Calculated properties

At the DFT (PBEsol) level, AlGaLi2Pt2Ti2 (space group P4mm, No. 99) shows a V/N of 14.7 Å3/atom.
At the DFT (PBEsol) level, Ca2IN2 (space group C2/c, No. 15) shows a V/N of 19.3 Å3/atom.
At the EAM (force field) level, Co6FeNiPd (space group Cm, No. 8) shows a V/N of 11.7 Å3/atom.
At the DFT (r2SCAN) level, Cs4Rb4SeTe3 (space group I4mm, No. 107) shows a V/N of 53.6 Å3/atom.
According to DFT (r2SCAN), F6Li2Sn (space group C2/m, No. 12) has a V/N of 10.6 Å3/atom.
At the DFT (PBEsol) level, MgPbSe2 (space group R3m) shows a V/N of 24.3 Å3/atom.
At the PET-MAD-S 1.6 (machine-learned potential) level, CaLa4Y (space group P4/mmm) shows a V/N of 36.8 Å3/atom.
According to DFT (PBEsol), Mn2FeSn (space group F-43m) (remark: doubtful) has a V/N of 13.0 Å3/atom.
According to SevenNet-l3i5 (machine-learned potential), CaLaZn (space group I4mm) has a V/N of 30.9 Å3/atom.
At the PET-MAD-S 1.6 (machine-learned potential) level, Bi4Sc4SeTe3 (space group I4mm, No. 107) shows a V/N of 26.8 Å3/atom.
At the DFT (PBEsol) level, Au2Sn2Sr (space group P4/nmm, No. 129) shows a V/N of 24.6 Å3/atom.
According to BEEF-vdW, AlAuTiZn (space group P2/m, No. 10) has a V/N of 16.2 Å3/atom.
According to SevenNet-l3i5 (machine-learned potential), AuPt4Sn (space group P21/m, No. 11) has a V/N of 16.8 Å3/atom.
At the r2SCAN+D3(BJ) level, CuSSb (space group Pnma, No. 62) shows a V/N of 22.0 Å3/atom.
According to PET-OMat-S (machine-learned potential), CoPdRh2Sc4 (space group R-3m, No. 166) has a V/N of 16.9 Å3/atom.
When IrO2 (P42/mnm) is measured, the volume is 10.68 Å³/atom (diffraction). At the MACE-MPA-0 (machine-learned potential) level, rutile IrO2 shows a V/N of 11.1 Å3/atom.
According to DFT (r2SCAN), AgAu2RhSc4 (space group R-3m, No. 166) has a V/N of 18.8 Å3/atom.
According to DFT (r2SCAN), Ni2PbSn3Zn (space group Cm, No. 8) has a V/N of 20.1 Å3/atom.
Experimentally, MgPd (Pm-3m) has a volume of 15.78 Å³/atom (diffraction). At the MS1 level, CsCl-type MgPd shows a V/N of 15.6 Å3/atom.
According to SevenNet-0 (machine-learned potential), Nb2Pd2Pt (space group Cmcm, No. 63) has a V/N of 16.6 Å3/atom.
At the SG4 level, BNiTa (space group Cmcm, No. 63) shows a V/N of 10.9 Å3/atom.
According to DFT (PBEsol), CaPbTe2 (space group P4/mmm) has a V/N of 32.6 Å3/atom.
At the rVV10 level, AsP3 (space group Cm) shows a V/N of 22.5 Å3/atom.
According to PET-OMat-S (machine-learned potential), AgIn7 (space group P-6m2, No. 187) has a V/N of 26.3 Å3/atom.
At the DFT (r2SCAN) level, PtCuAl3 (space group P3m1) shows a V/N of 15.4 Å3/atom.
At the PET-OMat-S (machine-learned potential) level, CuNiTa (space group P-6m2, No. 187) shows a V/N of 13.4 Å3/atom.
At the Stillinger-Weber (force field) level, CdHgSSe (space group Cm, No. 8) shows a V/N of 26.4 Å3/atom.
At the B3PW91 level, AlInO2 (space group I4mm, No. 107) shows a V/N of 15.1 Å3/atom.
According to DFT (PBEsol), Co3PdNi (space group Cmcm) has a V/N of 11.4 Å3/atom.
According to DFT (PBEsol), Ga5PSb4 (space group Imm2, No. 44) has a V/N of 26.6 Å3/atom.
At the SOGGA level, Lu4SeS3 (space group Pm-3m) shows a V/N of 19.2 Å3/atom.
According to DFT (PBEsol), Cu2Mg4Y (space group R-3m, No. 166) has a V/N of 19.2 Å3/atom.